First-principles data

formula	symmetry	observed	functional	remark	magnetic moment [μB/atom]
hexagonal EuIn2P2	No. 194	net moment 1.41 μB/atom (in a canted ferromagnet, from the saturation magnetisation, on a single crystal)	r2SCAN+rVV10	the magnetic order is undecided	1.4
trigonal TiTc2O6	No. 162	-	r2SCAN+U	-	0.0
tetragonal LaCu2Si2	No. 139	-	r2SCAN meta-GGA	-	0.0
chalcopyrite CuAlS2	No. 122	-	DFT (PBE)	-	0.0
monoclinic Bi2O2Se	No. 12	-	r2SCAN+D4	-	0.0
tetragonal CuZnAsSe4	No. 82	-	r2SCAN+rVV10	-	0.0
monoclinic Cs2BiInCl6	No. 12	-	HSEsol	-	0.0
tetragonal PtIn4	No. 141	-	DFT (PBE)	-	0.0
hexagonal CsMgF3	No. 194	-	r2SCAN0	-	0.0
orthorhombic LiTbO2	No. 62	-	HSE06 hybrid DFT	4f moments left out	0.0
trigonal NaSc2O4H	No. 164	-	r2SCAN meta-GGA	-	0.0
D019 Co3Pt	-	-	r2SCAN meta-GGA	-	1.5
PbI2	P21/c	-	DFT (PBE)	-	0.0
hexagonal MoOs2B	No. 187	-	r2SCAN meta-GGA	-	0.0
orthorhombic EuMgPd	No. 62	-	r2SCAN meta-GGA	-	2.4
NiCrF6	Pn-3	-	HSE06 hybrid DFT	-	0.5
tetragonal PtAuZn2	No. 123	-	DFT (PBE)	-	0.0
Li3CuTe2	I-42d	-	r2SCAN meta-GGA	-	0.0
rhombohedral LuYBr6	No. 148	-	r2SCAN+rVV10	-	0.0
hexagonal CsMn4As3	No. 194	-	r2SCAN+rVV10	-	0.0
orthorhombic Li2MgH4	No. 65	-	r2SCAN meta-GGA	-	0.0
CrBrCl	Pmn21	-	r2SCAN meta-GGA	-	1.3
tetragonal Li3Cu5Hf2S8	No. 111	-	DFT (PBE)	-	0.0
rhombohedral MnHfO3	No. 167	-	r2SCAN+U	-	0.0